Computed values

## orthorhombic lanthanum orthotantalate, tellurium replacing tantalum, 1 of 4 replaced
HSE06 results
unit cell dimension a: 3.926 Å
lattice constant b: 14.63 Å
c lattice constant: 5.685 Å
⟨d⟩ from the doped site to its 6 NNs: 2.042 Å
relative change in volume per atom: -0.621 %

## LuInTe2 in Cm
HSE06 results
unit cell dimension a: 7.498 Å
lattice constant b: 4.330 Å
c lattice constant: 8.638 Å
crystallographic density D$_x$: 6.742 g/cc
average nearest-neighbor distance ⟨d$_{NN}$⟩: 3.145 Å
average distance between Te and its 3 nearest neighbours: 3.046 Å

## Ba$_4$Ti$_3$O$_{10}$ in Fmm2, #42
HSE06 results
unit cell dimension a: 5.691 Å
lattice constant b: 29.03 Å
c lattice constant: 5.719 Å

## ordered In$_{0.5}$Ga$_{0.5}$S$_{0.25}$Se$_{0.75}$ in Pm, #6
HSE06+D3 results
unit cell dimension a: 6.674 Å
lattice constant b: 3.824 Å
c lattice constant: 8.649 Å
crystallographic density D$_x$: 4.961 g/cc
average nearest-neighbor distance ⟨d$_{NN}$⟩: 2.461 Å
β angle of the conventional unit cell: 104.7 degrees

## zirconium disilicide (ZrSi$_2$) in Cmcm, #63
r2SCAN results
unit cell dimension a: 3.687 Å
lattice constant b: 14.87 Å
c lattice constant: 3.666 Å
expt.: a = 3.698, b = 14.761, c = 3.665 Å (X-ray powder diffraction, on the paper's own axes)

## Ga$_3$Al$_4$N$_7$ in C2/m, #12, mercury replacing aluminum (site 2 of 2), 1 of 16 replaced
r2SCAN results
unit cell dimension a: 9.319 Å
lattice constant b: 4.149 Å
c lattice constant: 6.550 Å
⟨d⟩ from the doped site to its 6 NNs: 2.246 Å
relative change in volume per atom: 2.512 %

## SrV$_3$O$_7$ in Pmmn, #59, niobium replacing vanadium (9-fold site), 1 of 12 replaced
r2SCAN results
unit cell dimension a: 5.281 Å
lattice constant b: 10.50 Å
c lattice constant: 5.448 Å
mean distance between the dopant and the closest atom: 1.769 Å
relative change in volume per atom: 1.034 %

## Mg$_9$LaSc$_2$ in C2/m, #12, titanium replacing scandium, 1 of 6 replaced
r2SCAN results
unit cell dimension a: 10.26 Å
lattice constant b: 5.932 Å
c lattice constant: 10.27 Å
⟨d⟩ from the doped site to its 15 NNs: 3.427 Å
relative change in volume per atom: -0.765 %

## NbW3S2Se6 in Imm2
r²SCAN+D3(BJ) results
unit cell dimension a: 3.306 Å
lattice constant b: 25.55 Å
c lattice constant: 5.732 Å

## Hf$_3$Ru$_4$Al in Pmmm, #47
r2SCAN results
unit cell dimension a: 3.206 Å
lattice constant b: 4.461 Å
c lattice constant: 8.942 Å
crystallographic density D$_x$: 12.55 g/cc
average nearest-neighbor distance ⟨d$_{NN}$⟩: 2.704 Å
average distance between Hf and its 8 nearest neighbours: 2.756 Å

## MgCuSi in P31m, Ge substituting for Si (next to 6 Cu and 3 Mg), 1 in 9
r2SCAN results
unit cell dimension a: 6.282 Å
c lattice constant: 4.001 Å
⟨d⟩ from the doped site to its 9 NNs: 2.623 Å
relative change in volume per atom: 0.700 %

## Sc$_3$PtGa$_2$Al$_3$ in P$\bar{6}$2m, #189, manganese replacing scandium, 1 of 9 replaced
r2SCAN results
unit cell dimension a: 6.673 Å
c lattice constant: 4.090 Å
⟨d⟩ from the doped site to its 15 NNs: 3.106 Å
relative change in volume per atom: -0.867 %

## Ba$_2$NiP in R3m, #160, strontium replacing barium (site 2 of 2), 1 of 14 replaced
r2SCAN results
unit cell dimension a: 4.172 Å
c lattice constant: 26.01 Å
⟨d⟩ from the doped site to its 6 NNs: 3.084 Å
relative change in volume per atom: -0.993 %

## gray elemental selenium
rVV10 results
unit cell dimension a: 4.227 Å
c lattice constant: 5.188 Å
expt.: a = 4.366, c = 4.954 Å (γ, A8, 298 K)

## Rb$_2$TeCl$_4$Br$_2$ in I4/mmm, #139
HSE06 results
unit cell dimension a: 7.534 Å
c lattice constant: 10.69 Å
crystallographic density D$_x$: 3.284 g/cc
average nearest-neighbor distance ⟨d$_{NN}$⟩: 2.848 Å
average distance between Rb and its 12 nearest neighbours: 3.773 Å

## Ti$_3$Se$_4$ in P6$_3$/m, #176, aluminum replacing titanium, 1 of 12 replaced
r2SCAN results
unit cell dimension a: 9.868 Å
c lattice constant: 3.618 Å
⟨d⟩ from the doped site to its 6 NNs: 2.576 Å
relative change in volume per atom: 0.617 %